Simulation summary

* Fe3CoMn2 [C2/m], -1.6% biaxial strain in the (001) plane: GGA-PBEsol (remark: doubtful) volume 10.1 Å³/atom
* PdFe15 [Pm-3m]: r²SCAN volume 12.0 Å³/atom
* KAsSe3 [Immm]: r²SCAN volume 31.6 Å³/atom
* Pb2Cd6S7Se [P3m1]: r²SCAN volume 28.1 Å³/atom
* SrTiO3 [I4/m]: r²SCAN volume 14.1 Å³/atom [experiment: SrTiO3 (Pm-3m): volume 11.85 Å³/atom (diffraction)]
* In3Ag2Co2Sb3 [P3m1], 4 GPa: OFR2 volume 19.9 Å³/atom
* RbLiMoO4 [P31c], ε_biax = -0.5% in the (0001) plane: GGA-PBEsol volume 17.8 Å³/atom
* LaOs2Zn2C [P4/mmm]: r²SCAN volume 15.9 Å³/atom
* Cu6S5Se [C222]: r²SCAN volume 17.7 Å³/atom
* LaRu4Sb12 [Im-3], +1.5% uniaxial strain along [001]: GGA-PBEsol volume 23.6 Å³/atom
* TiSi2-type TiGe2, ε_biax = +1% in the (010) plane: r²SCAN volume 16.1 Å³/atom [experiment: unstrained TiGe2 (Fddd): volume 15.97 Å³/atom (diffraction)]
* LiNbO3-type TiMnO3, ε_biax = -2.4% in the (0001) plane: GGA-PBEsol volume 10.2 Å³/atom [experiment: unstrained TiMnO3 (R-3): volume 10.89 Å³/atom (diffraction)]